Re2Al (I4/mmm)
functional: revPBE
volume: 14.6 Å³ per atom

trirutile ZnTa2O6
functional: revPBE+D3
volume: 11.6 Å³ per atom
measured: ZnTa2O6 (Pbcn): volume = 11.32 Å³/atom (diffraction)

wurtzite-stannite Cu2ZnSiS4
functional: revTPSS
volume: 18.0 Å³ per atom
measured: volume = 18.26 Å³/atom (296 K, diffraction)

B20 RuGe (P213)
functional: DFT (PBEsol)
volume: 14.1 Å³ per atom

LiYbW2O8 (P2/c)
functional: HSE06 hybrid DFT
volume: 12.1 Å³ per atom
measured: volume = 11.82 Å³/atom (diffraction)

InBr3 (C2/m)
functional: PET-OMATPES (a learned potential that was trained on r²SCAN), at its own relaxed structure and not DFT's
volume: 33.0 Å³ per atom
measured: volume = 30.33 Å³/atom (diffraction)

demicheleite-(Br) (BiSBr)
functional: BLYP
remark: it relaxed far from the starting structure
volume: 41.8 Å³ per atom
measured: volume = 26.00 Å³/atom (diffraction)

Hg3AsS4Br (P63mc)
functional: r²SCAN+rVV10
volume: 25.0 Å³ per atom

FeSi-type PtAl
functional: DFT (PBEsol)
volume: 14.4 Å³ per atom

CsCdInTe3 (C2/c)
functional: r2SCAN meta-GGA
volume: 41.4 Å³ per atom
measured: volume = 39.58 Å³/atom (293 K, diffraction)

FeOCl (Pmmn)
functional: RPBE
remark: it relaxed far from the starting structure
volume: 20.3 Å³ per atom
measured: volume = 16.47 Å³/atom (diffraction)

AgTe (Pnma)
functional: revPBE
remark: it relaxed far from the starting structure
volume: 28.6 Å³ per atom
measured: volume = 25.74 Å³/atom (diffraction)